When Cd2Al2Te5 in C2 is calculated with DFT (r2SCAN), the average volume per atom is 33.5 Å³/atom.
When CoZrCl5F in P1 is calculated with r2SCAN+U, the ρ_calc is 2.81 g cm⁻³ and the energy relative to competing phases is 50 meV/atom.
When antiperovskite Sm3SnC is calculated with the Hubbard-I limit (on PBEsol, with multiplets scaled to measurement), the E(empty 4f) − EF is 1.48 eV and the Hubbard-I lanthanide valency is 3.
We ran DFT-PBE on γ-LiBO2 and found that its calculated minimum direct energy gap is 7.49 eV. In experiments on LiBO2 (P21/c), the optical gap is 7.56 eV (vacuum-UV transmission cutoff).